| compound | symmetry | system | experiment | method | remark | result |
|---|---|---|---|---|---|---|
| Y2Sc2InN5 | R3m | - | - | AM05 | - | theoretical minimum vertical band gap 1.141 eV |
| GaAlSb$_{2}$ | R3m, No. 160 | -1.5% uniaxial deformation along [11$\bar{2}$0] | - | PET-OMat-S (machine-learned potential) | - | strain energy 1.756 meV/atom; σ (uniaxial, tension positive) -1.220 GPa |
| AlInGa2S6 | R3 | +3% uniaxial strain along [11-20], other dimensions held | - | LDA | - | mean nearest-neighbor separation 2.408 angstrom; shortest In–neighbor distance in the first coordination shell 2.520 angstrom; d$_{max}$ from In to its first coordination shell 2.720 angstrom |
| TiAl | I4$_{1}$/amd, No. 141 | - | - | PBE | - | basal-plane ρλ 26.59 10⁻¹⁶ Ω m²; product of resistivity and electron mean free path along the c direction 18.45 10⁻¹⁶ Ω m² |
| SnPb$_{3}$SSe$_{2}$Te | Fmm2, No. 42 | - | - | HSE06 | doubtful: the step to a band edge, which was taken from another method's bands, may not hold here | theoretical bandgap energy 0.00 eV |
| YGaAl$_{2}$N$_{4}$ | P$\bar{4}$2m, No. 111 | - | - | PBEsol | - | Θ$_{D}$ (elastic) 521.9 K |
| NaLiNb2O6 | R3 | +1% uniaxial strain along [0001] | - | PBEsol | - | average volume per atom 11.4 A^3/atom |
| SnGeTe$_{2}$ | Cm, No. 8 | (001) biaxial strain, ε$_{∥}$ = +2.25%, ε$_{⊥}$ = 0 | - | PBEsol | - | theoretical bandgap energy 0.26 eV |
| Li$_{6}$O$_{2}$ClBr | P4/mmm, No. 123 | (001) biaxial strain, ε$_{∥}$ = +2%, ε$_{⊥}$ = 0 | - | MACE-MPA-0 (machine-learned potential) | without LO-TO splitting | highest-frequency Γ mode without LO–TO splitting 535 cm-1 |
| Cu$_{3}$SbS$_{4}$ | I$\bar{4}$3m, No. 217 | lattice fixed to that of Na$_{3}$SbS$_{4}$ | - | r2SCAN | doubtful: the gap is so narrow that the bands may be inverted | electron band mass 0.17 m₀ |
| Nb$_{3}$VO$_{8}$ | Cmmm, No. 65 | - | - | PBE | - | lattice parameter a 6.782 angstrom; unit cell dimension b 6.848 angstrom; lattice parameter c 6.003 angstrom; ρ 5.451 g/cm^3; mean nearest-neighbor separation 2.014 angstrom |
| WMoO$_{6}$ | P4mm, No. 99 | - | - | PBEsol | doubtful | shortest O–neighbor distance in the first coordination shell 1.717 angstrom |
| Ge$_{2}$SiN$_{4}$ | P2$_{1}$/m, No. 11 | +0.8% (001) biaxial strain | - | HSE06@PBE | - | theoretical minimum vertical band gap 4.612 eV |
| TiMoAlC | P$\bar{3}$m1, No. 164 | +2% (0001) biaxial strain | - | PBEsol | - | ε$_{⊥}$ (normal to the (0001) plane) -1.314 % |
| Pd$_{3}$Ag | I4/mmm, No. 139 | - | - | PBEsol | - | near-Fermi-level density of states (DOS, window half-width ≈ 0.2 eV) 1.297 states/eV per atom; mean Fermi velocity ⟨v$_{F}$⟩ 2.468 10⁵ m/s; arithmetic mean of the Voigt and Reuss shear moduli 50.47 GPa; Hill-averaged Young's modulus 138.4 GPa; elastic tensor component C$_{11}$ 211.0 GPa; elastic tensor component C$_{12}$ 174.0 GPa |
| V$_{2}$O$_{5}$ | Cmmm, No. 65 | - | V2O5 (layered V2O5 (PDF 41-1426), Pmmn): highest zone-centre phonon 996 cm⁻¹ (powder, operando Raman spectroscopy) | PBE | without LO-TO splitting | highest-frequency Γ mode without LO–TO splitting 699 cm-1 |
| rutile-type NiF$_{2}$ | - | +1.6% (001) biaxial strain | - | PBE | - | total magnetic moment per atom 0.00 μB per atom |
| SnPtS$_{2}$Se$_{2}$ | Pm, No. 6 | - | - | PBE+D3(BJ) | - | ρ 6.963 g/cm^3; mean nearest-neighbor separation 2.483 angstrom; lattice parameter a 5.358 angstrom; unit cell dimension b 3.723 angstrom; lattice parameter c 6.407 angstrom; cell angle beta (conventional cell) 90.81 deg |
| GeF$_{2}$ | Pnma, No. 62 | - | - | PBE | without LO-TO splitting | highest-frequency Γ mode without LO–TO splitting 519 cm-1 |
| CoNi$_{2}$Si$_{6}$ | P$\bar{3}$m1, No. 164 | -2.4% uniaxial deformation along [0001] | - | PBEsol | - | near-Fermi-level density of states (DOS, window half-width ≈ 0.2 eV) 0.171 states/eV per atom; σ (uniaxial, tension positive) -8.078 GPa |
| AuGaSeTe | - | nanosheet | - | PBEsol | - | near-Fermi-level density of states (DOS, window half-width ≈ 0.2 eV) 0.604 states/eV per atom; average in-plane Young's modulus of the sheet 47.84 N/m |
| CoAgAlAs | Pm | - | - | PBEsol | - | near-Fermi-level density of states (DOS, window half-width ≈ 0.2 eV) 0.579 states/eV per atom |
| Na$_{2}$MgSe$_{2}$ | Ibam, No. 72 | - | - | PBEsol | - | average volume per atom 25.1 A^3/atom |
| NbAlB$_{4}$ | Pmmm, No. 47 | (100) biaxial strain, ε$_{∥}$ = +2.4%, ε$_{⊥}$ = 0 | - | PET-MAD-S 1.6 (machine-learned potential) | - | strain energy 14.81 meV/atom; mean biaxial stress (tension positive) 10.64 GPa |
| SiGe | Pmma, No. 51 | at 6 gigapascals | - | GW (G₀W₀@PBEsol) | - | theoretical minimum vertical band gap 0.955 eV |
| Rb$_{4}$PtPdC$_{4}$ | P$\bar{3}$m1, No. 164 | -1.5% (0001) biaxial strain | - | r²SCAN+rVV10 | - | theoretical minimum vertical band gap 1.463 eV |
| In$_{3}$PAs$_{2}$ | I$\bar{4}$m2, No. 119 | +1.5% (001) biaxial strain | - | PBEsol | - | strain energy 2.714 meV/atom; mean biaxial stress (tension positive) 1.087 GPa |
| In$_{7}$As$_{3}$Sb$_{4}$ | Cm, No. 8 | - | - | r²SCAN+D4 | doubtful: it includes the strain energy of another functional's geometry | enthalpy of formation -0.27 eV per atom |
| Bi$_{2}$S$_{3}$ | R$\bar{3}$m, No. 166 | - | Bi2S3 (orthorhombic, Pnma): electronic permittivity 10.9 | PBE+D3(BJ) | doubtful | direction-averaged optical dielectric constant 14.45; zero-frequency electronic refractive index (directional average) 3.802 |
| Mg7SeSTe5 | Cm | - | - | WC | doubtful | hole effective mass m$_{h}$* harmonically averaged over directions 0.742 m₀ |
| Al$_{4}$PSbAs$_{2}$ | I$\bar{4}$, No. 82 | +2.4% (001) biaxial strain | - | PBE0 | - | theoretical minimum vertical band gap 2.234 eV |
| LuOBiS$_{2}$ | P4/nmm, No. 129 | - | - | PBE+D3(BJ) | - | lowest optical-branch frequency at the BZ center (negative for an imaginary mode) 25.51 cm-1 |